Task: estimate the DFT-r2SCAN result for alpha-Li7VN4.
Answer: electronic band gap at 300 K from the r2SCAN meta-GGA 2.16 eV

Q: What does DFT-r2SCAN give for beta-Si3N4?
A: The electronic band gap at 300 K from the r2SCAN meta-GGA is 4.52 eV.
As measured, Si3N4 (amorphous) has a band gap of 5.0 eV (298 K).

Q: What does DFT-r2SCAN give for paratellurite (TeO2)?
A: The electronic band gap at 300 K from the r2SCAN meta-GGA is 2.85 eV.
As measured, it has a band gap of 3.69 eV (powder, 295 K, diffuse reflectance).

Task: estimate the DFT-r2SCAN result for MgZn2S3 (Cmc2_1, no. 36).
Answer: electronic band gap at 300 K from the r2SCAN meta-GGA 2.95 eV

Task: estimate the DFT-r2SCAN result for CaSnO3 (Cmcm, no. 63).
Answer: electronic band gap at 300 K from the r2SCAN meta-GGA 2.61 eV
Measurements on CaSnO3 (Pnma) find a band gap of 4.6 eV (powder, diffuse reflectance).

Task: estimate the DFT-r2SCAN result for epsilon-In2S3.
Answer: electronic band gap at 300 K from the r2SCAN meta-GGA 0.76 eV
As measured, In2S3 (beta, tetragonal, I41/amd) has a band gap of 2.0 eV (single crystal, optical absorption).

Q: What does DFT-r2SCAN give for Ba3(BO3)As (P63/mmc)?
A: The electronic band gap at 300 K from the r2SCAN meta-GGA is 1.61 eV.

Q: What does DFT-r2SCAN give for In6WO12 (R-3, no. 148)?
A: The electronic band gap at 300 K from the r2SCAN meta-GGA is 1.97 eV.